Computed values

| formula | space group | case | method | remark | result | lab value |
|---|---|---|---|---|---|---|
| Ca₅SbP₂ | No. 69 | S_{P}, 1 in every 8 substituted | r2SCAN | - | near-Fermi-level density of states (DOS, window half-width ≈ 0.4 eV) 0.272 states/eV per atom | - |
| TaMoSi2C4 | P3m1 | (11-20) surface, 7.8 Å film | PET-OMat-S (machine-learned potential) | - | E_surf 1.90 J/m² | - |
| V₇Zn | No. 166 | Mg_{Zn}, 1 in every 4 substituted | r2SCAN | - | lattice constant a 8.571 Å; c 10.15 Å; average bond length at the dopant site (14 nearest neighbors) 2.821 Å; volumetric strain based on volume per atom 1.128 % | - |
| Zn₂HgBiI₃ | No. 6 | - | r2SCAN | - | CBM effective mass 0.12 m₀ | - |
| MgYbGa₄ | No. 187 | (112̄0) slab, 6.5 Å thick | HSE12s | doubtful: it includes the strain energy of another functional's geometry | E_surf 0.86 J/m² | - |
| Ta₂WMoP₄ | No. 187 | - | SevenNet-0 (machine-learned potential) | - | V/N 15.1 A^3/atom | - |
| PbGe₄O₉ | No. 5 | V_{O}× (site 5 of 5), 28-atom cell, chemical potentials of the pure elements | PBEsol | - | defect formation enthalpy ΔH_f 3.63 eV | - |
| HgO | P3221 | Au substituting for Hg, 1 in 12 | rev-vdW-DF2 | - | calculated max. energy gap near E_F 0.663 eV; calculated electronic gap between occupied and empty levels 0.000 eV | undoped HgO (Pnma): band gap 2.2 eV (at an unstated temperature) |
| YZrMo4 | F-43m | neutral Mo vacancy, 24-atom cell, from the pure elements | SevenNet-l3i5 (machine-learned potential) | - | defect formation enthalpy ΔH_f 2.01 eV | - |
| HfSe2 | - | Cl substituting for Se in a sheet, 1 in 32 | LDA | - | calculated max. energy gap near E_F 0.583 eV; calculated electronic gap between occupied and empty levels 0.000 eV | - |
| MnCo₄Ni₂ | No. 8 | - | MGGAC | - | near-Fermi-level density of states (DOS, window half-width ≈ 0.4 eV) 0.887 states/eV per atom; spin polarisation near the Fermi level -61.07 %; largest local spin magnetic moment μ_spin 3.139 μ_B | - |
| NdSeF | P4/nmm | neutral Nd vacancy, 24-atom cell | r2SCAN | doubtful: the cell isn't fully relaxed | total spin moment per cell 18.47 μ_B; largest local spin magnetic moment μ_spin 2.706 μ_B | - |